Crystal, Space group, System, Theory, Remark, Result, experiment
In2S, Cmcm, -4.5% equibiaxial strain in (001), GGA-PBEsol, -, cell volume per atom 22.0 Å^3/atom, -
zinc-blende MgTe, -, "ε = +2% along [001], all other strain components zero", HSE, -, calculated electronic band gap 3.13 eV, unstrained MgTe (F-43m): band gap 3.5 eV (quoted in the Experimental column of Table 1)
PbSnO3, R-3c, -, r²SCAN, -, lowest Γ-point phonon frequency excluding acoustic modes (imaginary reported as negative) -65.17 cm⁻¹; direction-averaged optical dielectric constant 5.593; long-wavelength index of refraction (isotropic average) 2.365; birefringence Δn (ne − no) -0.029, -
hexagonal Mn3Ge, P63/mmc, -2.4% equibiaxial strain in (11-20), r²SCAN, -, density of states within about 0.2 eV of the Fermi energy 0.602 states/eV per atom; spin polarization P close to the Fermi level -9.32 %; highest spin moment of any atom 3.421 μB; strain-induced change in total energy 7.379 meV atom⁻¹; mean in-plane stress (negative in compression) -3.805 GPa, "unstrained Mn3Ge (hexagonal, breathing kagome, P63/mmc): ordered moment 2.2 μB (for Mn, 10 K, polarized neutron diffraction)"
La3Tl3S3TeSe2, Cm, strained +3.6% in shear between [100] and [010], HSE, -, calculated electronic band gap 2.39 eV, -
SrMgZnSi2, I-4m2, on the lattice of SrAgZnSi2, HSE, -, calculated electronic band gap 0.00 eV, -
Sr3Ga2SnGe, Imm2, -, r²SCAN, -, density of states within about 0.2 eV of the Fermi energy 0.270 states/eV per atom, -
Zr6WPt, I4/mmm, "ε_[110] = -1.6%, uniaxial", PET-MAD-S 1.6 (machine-learned potential), -, cell volume per atom 21.0 Å^3/atom, -
ordered PtSe1.5Te0.5, P3m1, -, r²SCAN+D3(BJ), -, E_f -0.42 eV atom⁻¹, -
Al3NPAs, Imm2, "ε_[010] = -0.5%, uniaxial", r²SCAN, -, cell volume per atom 17.0 Å^3/atom, -
Pb4SnS5, C2/m, -, PET-MAD-S 1.6 (machine-learned potential), -, "Hill shear modulus 27.18 GPa; Hill Young's modulus EH 70.17 GPa; Poisson's ratio (Voigt–Reuss–Hill average) 0.291; speed of sound (longitudinal, polycrystalline) 3.635 km s⁻¹; transverse elastic wave velocity in the polycrystal 1.975 km s⁻¹; Debye temperature from elastic constants 220.3 K", -
KSbS2, C2/c, "ε_[010] = -0.75%, uniaxial", r²SCAN, -, "lowest Γ-point phonon frequency excluding acoustic modes (imaginary reported as negative) 50.68 cm⁻¹; lattice thermal conductivity (κxx + κyy + κzz)/3 at 300 K 1.428 W/m·K; isotopically pure lattice thermal conductivity κ_pure at 300 K, averaged over x, y and z 1.432 W/m·K", unstrained KSbS2 (C2/c): thermal conductivity 1.58 W/(m K) (300 K)
CsNaSe, P42/mmc, -, HSE, -, calculated minimum direct band gap 2.135 eV; harmonic average of the effective mass of holes over crystal directions 1.753 m_e, -
Ba2MgF6, P-3m1, -, GGA-PBEsol, -, lowest Γ-point phonon frequency excluding acoustic modes (imaginary reported as negative) -52.05 cm⁻¹; direction-averaged optical dielectric constant 2.628; long-wavelength index of refraction (isotropic average) 1.621; birefringence Δn (ne − no) 0.009, -
ilmenite-type ZnSnO3, -, -, r²SCAN, -, εs 13.8, -
ordered In0.5Ga0.25Al0.25Se, C2, -, LDA, doubtful: it includes the strain energy of another functional's geometry, E_f -0.44 eV atom⁻¹, -
ordered In0.5Ga0.25Al0.25As, R3m, -, rev-vdW-DF2, -, calculated electronic band gap 0.00 eV, -
RbLiZnF6, P312, -, vdW-DF-C09, without LO-TO splitting, highest-frequency Γ mode without LO–TO splitting 446 cm⁻¹, -
ZrTaSi, I4/mmm, strained +4.5% in shear between [001] and [100], HSE12, -, calculated electronic band gap 0.00 eV, -
Ag2Zn5Al, I4/mmm, -, OFR2, -, calculated electronic band gap 0.00 eV, -
Ga3Al2N4As, R3m, -, GGA-PBEsol, -, cell volume per atom 13.3 Å^3/atom, -
Sc4Al3N7, R3m, -, BEEF-vdW, -, electron effective mass m* 0.39 m_e, -
Ti2VMoN4, P-6m2, -, PET-OMAD-S (machine-learned potential), -, E_f -1.37 eV atom⁻¹, -
Hf2V3Ag, R-3m, -, MACE-MPA-0 (machine-learned potential), without LO-TO splitting, highest-frequency Γ mode without LO–TO splitting 242 cm⁻¹, -